Q: What does DFT-LDA give for L10 NiCu [P4/mmm] (remark: doubtful)?
A: The near-Fermi-level density of states (DOS, window half-width ≈ 0.2 eV) is 1.127 states/eV per atom.

Task: estimate the GGA-PBEsol result for TiSi2C3 [P3m1] ((0001) biaxial strain, ε = -1.5%) (remark: without LO-TO splitting).
Answer: highest optical phonon frequency at Γ 831 cm-1

Q: What does PET-OMAD-S (machine-learned potential) give for CuAu-ordered GaP0.5As0.5 ((001) biaxial strain, ε = -1%)?
A: The energy difference ΔE with respect to the unstrained lattice is 1.481 meV per atom and the mean in-plane normal stress in the tension-positive convention is -1.123 GPa.

Q: What does PET-OMAD-S (machine-learned potential) give for TiHfSiGe [Cmm2] (remark: without LO-TO splitting)?
A: The highest optical phonon frequency at Γ is 358 cm-1.

Q: What does GGA-PBEsol give for AlB2-type zirconium diboride [P6/mmm] ((11-20) biaxial strain, ε = -2.4%)?
A: The volume is 9.7 Å³ per atom.
Measurements on unstrained ZrB2 (P6/mmm) find a volume of 10.18 Å³/atom (diffraction).

Task: estimate the MEAM (force field) result for β-PdCu (uniaxially strained by -2% along [110]) (remark: without LO-TO splitting).
Answer: highest optical phonon frequency at Γ 182 cm-1

Q: What does MACE-MPA-0 (machine-learned potential) give for PtAgCu2 [I-4m2]?
A: The compression modulus is 137 GPa.

Q: What does WC give for Sc2SeS [P4/mmm]?
A: The near-Fermi-level density of states (DOS, window half-width ≈ 0.4 eV) is 0.536 states/eV per atom.

Task: estimate the DFT-LDA result for α-beryllium oxide (P = 20 GPa).
Answer: calculated energy band gap 8.89 eV
In the lab, BeO (P63mc) at ambient pressure shows a band gap of 10.6 eV.

Task: estimate the GGA-PBEsol result for ZrTaC2 [P4/nmm] (2/2 SL).
Answer: near-Fermi-level density of states (DOS, window half-width ≈ 0.4 eV) 0.261 states/eV per atom

Task: estimate the LAK result for CuPt-ordered InP0.5As0.5 (remark: doubtful: it includes the strain energy of another functional's geometry).
Answer: formation enthalpy -0.44 eV per atom

Q: What does SevenNet-0 (machine-learned potential) give for B2NP [I-42d] ((110) biaxial strain, ε = +0.5%)?
A: The volume is 8.5 Å³ per atom.